DFT results

PET-OMat-S (machine-learned potential) gives LiBePS4 (I-4) a second-order elastic constant C44 of 29.32 GPa, a Poisson's ratio (Voigt–Reuss–Hill average) of 0.261, a speed of sound (longitudinal, polycrystalline) of 5.475 km s⁻¹, a polycrystalline shear wave velocity of 3.113 km s⁻¹ and a Debye temperature ΘD from the average sound velocity of 382.8 K.
PBEsol gives rock salt hafnium nitride (at 6 GPa) a second-order elastic constant C44 of 129.3 GPa, a Poisson's ratio (Voigt–Reuss–Hill average) of 0.261, a speed of sound (longitudinal, polycrystalline) of 6.248 km s⁻¹, a polycrystalline shear wave velocity of 3.556 km s⁻¹ and a Debye temperature ΘD from the average sound velocity of 527.6 K. When HfN (Fm-3m) at ambient pressure is measured, the C44 is 150 GPa (295 K, neutron scattering) and the Poisson's ratio is 0.28 (sound velocity). When HfN (NaCl type, Fm-3m) at ambient pressure is measured, the Debye temperature is 291 K (298 K, diffraction, X-ray Debye-Waller factors).
PET-MAD-S 1.6 (machine-learned potential) predicts that trigonal lead metaniobate (P-31m, #162) has a second-order elastic constant C44 of 36.32 GPa, a Poisson's ratio (Voigt–Reuss–Hill average) of 0.319, a speed of sound (longitudinal, polycrystalline) of 5.012 km s⁻¹, a polycrystalline shear wave velocity of 2.586 km s⁻¹ and a Debye temperature ΘD from the average sound velocity of 353.1 K. Measurements on PbNb2O6 (Amm2) find a longitudinal speed of sound of 3300 m/s (piezoelectric transducer ceramic).
PET-OMAD-S (machine-learned potential) predicts that tetragonal Hf₂TiN₃ (I4/mmm, #139) has a second-order elastic constant C44 of 119.7 GPa, a Poisson's ratio (Voigt–Reuss–Hill average) of 0.251, a speed of sound (longitudinal, polycrystalline) of 6.420 km s⁻¹, a polycrystalline shear wave velocity of 3.703 km s⁻¹ and a Debye temperature ΘD from the average sound velocity of 553.8 K.
MACE-MPA-0 (machine-learned potential) predicts that HfVNbN3 (I4mm) (remark: not the ground state) has a second-order elastic constant C44 of 65.35 GPa, a Poisson's ratio (Voigt–Reuss–Hill average) of 0.337, a speed of sound (longitudinal, polycrystalline) of 6.773 km s⁻¹, a polycrystalline shear wave velocity of 3.356 km s⁻¹ and a Debye temperature ΘD from the average sound velocity of 508.7 K.
PBEsol predicts that tetragonal Li₂SiN₂ (I4/mmm, #139) has a second-order elastic constant C44 of -4.74 GPa.
PBE predicts that cubic silver (Fm-3m, #225) (at 9 GPa) has a second-order elastic constant C44 of 62.13 GPa, a Poisson's ratio (Voigt–Reuss–Hill average) of 0.371, a speed of sound (longitudinal, polycrystalline) of 4.221 km s⁻¹, a polycrystalline shear wave velocity of 1.913 km s⁻¹ and a Debye temperature ΘD from the average sound velocity of 252.5 K. In the lab, Ag (Fm-3m) at ambient pressure shows a longitudinal speed of sound of 3600 m/s (typical value) and a transverse speed of sound of 1610 m/s (298 K). In the lab, Ag (fcc, Fm-3m) at ambient pressure shows a C44 of 46.1 GPa (298 K), a Poisson's ratio of 0.367 and a Debye temperature of 212 K (at T near the Debye temperature, x-ray diffraction).
PBE predicts that Nb (Im-3m) has a second-order elastic constant C44 of 15.63 GPa, a Poisson's ratio (Voigt–Reuss–Hill average) of 0.429, a speed of sound (longitudinal, polycrystalline) of 4.967 km s⁻¹, a polycrystalline shear wave velocity of 1.756 km s⁻¹ and a Debye temperature ΘD from the average sound velocity of 225.3 K. As measured, it has a C44 of 28.2 GPa (bcc, single crystal, 298 K), a Poisson's ratio of 0.392, a longitudinal speed of sound of 5.122 km/s (cubic, 0 K), a transverse speed of sound of 2.1 km/s (polycrystal, 293 K) and a Debye temperature of 277 K (from elastic constants, T to 0 K).